Simulation summary

We ran r²SCAN on NaLiH2S2 [Pm] and found that its volumetric mass density is 1.577 g/cm3, its mean nearest-neighbour distance is 1.769 angstrom, its unit-cell parameter a is 3.967 angstrom, its lattice constant b is 4.382 angstrom, its lattice parameter c is 5.826 angstrom and its interaxial angle β in the conventional cell is 92.39 deg.

We ran r²SCAN on Ru2Si [P-62m] and found that its volumetric mass density is 9.759 g/cm3, its mean nearest-neighbour distance is 2.497 angstrom, its unit-cell parameter a is 6.988 angstrom, its lattice parameter c is 2.779 angstrom and its Ru-site bond distance averaged over the first neighbor shell is 2.646 angstrom. In the lab, Ru2Si (orthorhombic, Pnma) shows a density of 9.75 g/cm³.

We ran r²SCAN on La3Ni2S6 [I4/mmm] and found that its volumetric mass density is 4.994 g/cm3, its mean nearest-neighbour distance is 2.567 angstrom, its unit-cell parameter a is 4.639 angstrom, its lattice parameter c is 22.45 angstrom and its S-site bond distance averaged over the first neighbor shell is 2.571 angstrom.

We ran r²SCAN on K2Hf2O5 [C2/m] and found that its volumetric mass density is 5.298 g/cm3, its mean nearest-neighbour distance is 2.091 angstrom, its unit-cell parameter a is 12.25 angstrom, its lattice constant b is 3.923 angstrom, its lattice parameter c is 6.791 angstrom and its interaxial angle β in the conventional cell is 98.26 deg.

We ran r²SCAN+rVV10 on Hf2NbS5Te [P3m1] and found that its volumetric mass density is 6.040 g/cm3, its mean nearest-neighbour distance is 2.557 angstrom, its unit-cell parameter a is 3.589 angstrom, its lattice parameter c is 18.18 angstrom and its avg. NN distance at the Nb site (6 neighbors) is 2.522 angstrom.

When RhNiAgIr3 [Amm2] is calculated with r²SCAN, the volumetric mass density is 16.44 g/cm3, the mean nearest-neighbour distance is 2.562 angstrom, the unit-cell parameter a is 2.727 angstrom, the lattice constant b is 4.484 angstrom, the lattice parameter c is 13.98 angstrom and the Ir-site bond distance averaged over the first neighbor shell is 2.808 angstrom.

We ran GGA-PBEsol on W2CrMn3 [R-3m] and found that its volumetric mass density is 13.27 g/cm3, its mean nearest-neighbour distance is 2.464 angstrom, its unit-cell parameter a is 4.721 angstrom, its lattice parameter c is 11.37 angstrom and its avg. NN distance at the W site (16 neighbors) is 2.783 angstrom.

We ran r²SCAN on BaZnAsF [P4/nmm] and found that its volumetric mass density is 5.753 g/cm3, its mean nearest-neighbour distance is 2.607 angstrom, its unit-cell parameter a is 4.232 angstrom, its lattice parameter c is 9.559 angstrom and its avg. NN distance at the Zn site (8 neighbors) is 2.788 angstrom. Measurements on it find a = 4.235, c = 9.543 Å (powder XRD).

We ran r²SCAN on Nb4SnC3 [P63/mmc] and found that its volumetric mass density is 8.083 g/cm3, its mean nearest-neighbour distance is 2.306 angstrom, its unit-cell parameter a is 3.188 angstrom, its lattice parameter c is 24.58 angstrom and its avg. NN distance at the Sn site (12 neighbors) is 3.102 angstrom.

When As2S7 [P-1] is calculated with r²SCAN+D3(BJ), the volumetric mass density is 2.838 g/cm3, the mean nearest-neighbour distance is 2.092 angstrom, the unit-cell parameter a is 6.134 angstrom, the lattice constant b is 6.570 angstrom, the lattice parameter c is 10.99 angstrom and the avg. NN distance at the As site (4 neighbors) is 2.210 angstrom.

When YFeI [P-3m1] is calculated with r²SCAN+D3(BJ), the volumetric mass density is 5.720 g/cm3, the mean nearest-neighbour distance is 2.790 angstrom, the unit-cell parameter a is 3.942 angstrom, the lattice parameter c is 11.72 angstrom and the avg. NN distance at the Fe site (3 neighbors) is 2.278 angstrom.

We ran HSE06 on CsRbNa2SeS [Amm2] and found that its volumetric mass density is 3.353 g/cm3, its mean nearest-neighbour distance is 3.095 angstrom, its unit-cell parameter a is 9.697 angstrom, its lattice constant b is 9.696 angstrom and its lattice parameter c is 15.82 angstrom.

We ran r²SCAN on TiAgNiGa [F-43m] and found that its volumetric mass density is 8.187 g/cm3, its mean nearest-neighbour distance is 2.655 angstrom, its unit-cell parameter a is 6.132 angstrom and its avg. NN distance at the Ag site (8 neighbors) is 2.655 angstrom.

When Ca3Hg2As4 [C2/m] is calculated with r²SCAN, the volumetric mass density is 6.299 g/cm3, the mean nearest-neighbour distance is 2.762 angstrom, the unit-cell parameter a is 15.77 angstrom, the lattice constant b is 4.392 angstrom, the lattice parameter c is 6.786 angstrom and the interaxial angle β in the conventional cell is 112.9 deg.

We ran r²SCAN+rVV10 on Sn3MoSe2Te6 [P3m1] and found that its volumetric mass density is 6.732 g/cm3, its mean nearest-neighbour distance is 2.887 angstrom, its unit-cell parameter a is 3.880 angstrom, its lattice parameter c is 26.03 angstrom and its avg. NN distance at the Sn site (6 neighbors) is 2.968 angstrom.

When MnAg2 [C2/m] is calculated with r²SCAN, the volumetric mass density is 8.896 g/cm3, the mean nearest-neighbour distance is 2.847 angstrom, the unit-cell parameter a is 9.123 angstrom, the lattice constant b is 4.014 angstrom, the lattice parameter c is 5.794 angstrom and the interaxial angle β in the conventional cell is 107.7 deg.

When TiVS2 [P-3m1] is calculated with r²SCAN, the volumetric mass density is 4.806 g/cm3 and the mean nearest-neighbour distance is 2.415 angstrom.

When C24H12Br6 [P-1] is calculated with rVV10, the volumetric mass density is 2.236 g/cm3, the mean nearest-neighbour distance is 1.309 angstrom, the unit-cell parameter a is 10.48 angstrom, the lattice constant b is 10.92 angstrom, the lattice parameter c is 11.19 angstrom and the Br-site bond distance averaged over the first neighbor shell is 2.013 angstrom.

When ZrSnS4 [Imm2] is calculated with r²SCAN+rVV10, the volumetric mass density is 3.957 g/cm3, the mean nearest-neighbour distance is 2.411 angstrom, the unit-cell parameter a is 3.668 angstrom, the lattice constant b is 5.320 angstrom, the lattice parameter c is 14.55 angstrom and the S-site bond distance averaged over the first neighbor shell is 2.555 angstrom.

When La3Cd4 [Immm] is calculated with r²SCAN, the volumetric mass density is 7.197 g/cm3, the mean nearest-neighbour distance is 3.132 angstrom, the unit-cell parameter a is 3.616 angstrom, the lattice constant b is 5.061 angstrom, the lattice parameter c is 21.84 angstrom and the Cd-site bond distance averaged over the first neighbor shell is 2.972 angstrom.

When Cd2GeSe4 [Fmm2] is calculated with r²SCAN, the volumetric mass density is 5.056 g/cm3 and the mean nearest-neighbour distance is 2.452 angstrom.

We ran r²SCAN on Ti2Ta5 [R-3m] and found that its volumetric mass density is 13.33 g/cm3, its mean nearest-neighbour distance is 2.817 angstrom, its unit-cell parameter a is 4.651 angstrom, its lattice parameter c is 19.95 angstrom and its Ta-site bond distance averaged over the first neighbor shell is 2.988 angstrom.

We ran HSE06 on Be2HgSe3 [Cc] and found that its volumetric mass density is 6.174 g/cm3, its mean nearest-neighbour distance is 2.291 angstrom, its unit-cell parameter a is 6.677 angstrom, its lattice constant b is 11.67 angstrom, its lattice parameter c is 6.619 angstrom and its interaxial angle β in the conventional cell is 108.2 deg.

We ran r²SCAN on Cu2ZnO4 [Fd-3m] and found that its volumetric mass density is 5.996 g/cm3, its mean nearest-neighbour distance is 1.960 angstrom, its unit-cell parameter a is 8.282 angstrom and its minimum nearest-neighbour distance for Cu is 1.984 angstrom.